Computed values

compound & symmetry & system & theory & remark & result & measured \\
\hline
cubic La2FeVS6 (lanthanum iron vanadium sulfide) & Fm-3m & - & PBEsol & - & enthalpy of formation -1.27 eV atom⁻¹ & - \\
monoclinic LuFeO3 (lutetium iron oxide) & Cc & - & PBE+U & - & largest local spin magnetic moment μ_spin 4.260 μ_B & LuFeO3 (P63cm): ordered moment 2.84 μB (for Fe, at 6 K, by neutron diffraction, on a bulk sol-gel sample) \\
orthorhombic TiNb2TaSi4 (titanium niobium tantalum silicide) & Pmm2 & - & SCAN & - & D(E) averaged from about 0.2 eV below to about 0.2 eV above EF 0.419 states/eV per atom & - \\
orthorhombic NbOsO4 (niobium osmium oxide) & Cmmm & +2% uniaxial strain along [100], other dimensions held & r2SCAN & - & computed bandgap 0.00 eV & - \\
galena (PbS) & Fm-3m & - & LDA & - & aggregate compressional wave velocity VP 3.685 km/s; speed of sound (shear waves, polycrystal) 2.066 km/s; Debye temperature from elastic constants 235.8 K & longitudinal speed of sound 3450 m/s, or 3.45 km/s (300 K, ultrasonic pulse-echo), transverse speed of sound 1900 m/s (300 K, ultrasonic pulse-echo), Debye temperature 227 K (cubic, single crystal) \\
orthorhombic Hf2GeTiO8 & C222 & on the lattice of Hf2ZrTiO8 & r2SCAN & - & computed lowest direct bandgap 3.171 eV & - \\
hexagonal intermetallic Co2RuCu & P-6m2 & - & r2SCAN & - & D(E) averaged from about 0.2 eV below to about 0.2 eV above EF 0.919 states/eV per atom; avg. Fermi velocity vF 2.839 10⁵ m/s; spin polarization around the Fermi energy -9.40 %; largest local spin magnetic moment μ_spin 1.787 μ_B & - \\
4H-SiC & - & started as P63mc & GFN1-xTB (tight binding) & - & total-energy difference E − E_R3m 4.22 meV/atom & - \\
beta-Mn2V2O7 & - & +1.5% uniaxial strain along [100] & r2SCAN & - & volume 12.5 Å^3/atom & unstrained Mn2V2O7 (C2/m): volume 12.85 Å³/atom (diffraction) \\
rhombohedral intermetallic PdAu & R-3m & +1.2% uniaxial strain along [1-100] & rev-vdW-DF2 & doubtful: the average over energy may be far from the value at the Fermi level itself, and can even change the other way & D(E) averaged from about 0.2 eV below to about 0.2 eV above EF 0.675 states/eV per atom & - \\
cubic PtGe (platinum germanide) & F-43m & - & MS2 & - & D(E) averaged from about 0.2 eV below to about 0.2 eV above EF 0.436 states/eV per atom; avg. Fermi velocity vF 9.218 10⁵ m/s & - \\
orthorhombic SnSiO4 & Cmmm & +3% biaxial strain in the (001) plane, other dimensions held & PBE+D3 & - & lowest Γ-point phonon frequency excluding acoustic modes (imaginary reported as negative) 143.9 1/cm & - \\
rhombohedral Rb2SBr3I3 & R3m & +3% shear strain between [0001] and [1-100] & PBE0@PBE & - & computed lowest direct bandgap 2.436 eV & - \\
monoclinic WAs2O7 & P21/c & +1.6% biaxial strain in the (010) plane & PBE & - & computed bandgap 2.68 eV & - \\
monoclinic intermetallic Ni3Cu3Sn2 & Pm & - & PBEsol & - & D(E) averaged from about 0.2 eV below to about 0.2 eV above EF 0.507 states/eV per atom & - \\
alpha-cristobalite SiO2 & P41212 & - & PBEsol & - & lowest Γ-point phonon frequency excluding acoustic modes (imaginary reported as negative) 45.18 1/cm & - \\
W2MoS3Se3 & Cm & +1.5% biaxial strain in the (001) plane, other dimensions held & HSE06@PBE & - & computed bandgap 1.29 eV & - \\
tetragonal Li4AsH & I41/a & - & revPBE & - & hole effective mass mh* harmonically averaged over directions 0.955 m0 & - \\
trigonal NbPt2SeTe5 & P3m1 & - & PBE+D3(BJ) & - & calculated density 9.121 g cm⁻³; mean NN distance 2.691 angstrom; unit cell dimension a 3.916 angstrom; c 16.45 angstrom; average distance from the Nb site to its 6 nearest neighbors 2.763 angstrom & - \\
orthorhombic Cs2PtBr3F3 & Fmm2 & on the lattice of Cs2PtCl3F3 & PBEsol & - & computed bandgap 1.21 eV & - \\
LiBiCl4 (lithium bismuth chloride) & - & isolated sheet & PBEsol & - & mean NN distance 2.631 angstrom; thickness d from the bottommost to the topmost atom 3.092 angstrom; unit cell dimension a 3.905 angstrom; lattice constant b 6.649 angstrom; average distance from the Li site to its 6 nearest neighbors 2.619 angstrom & - \\
rhombohedral NaSbOSe & R3m & - & r2SCAN+D4 & - & electron band mass 0.33 m0 & - \\
rhombohedral CrSnO3 (chromium tin oxide) & R3 & - & RPBE+U & not the ground state & computed bandgap 0.00 eV & - \\
hexagonal MoSeTe & P-6m2 & - & vdW-DF & doubtful: the gap is so narrow that the bands may be inverted & electron band mass 0.80 m0 & - \\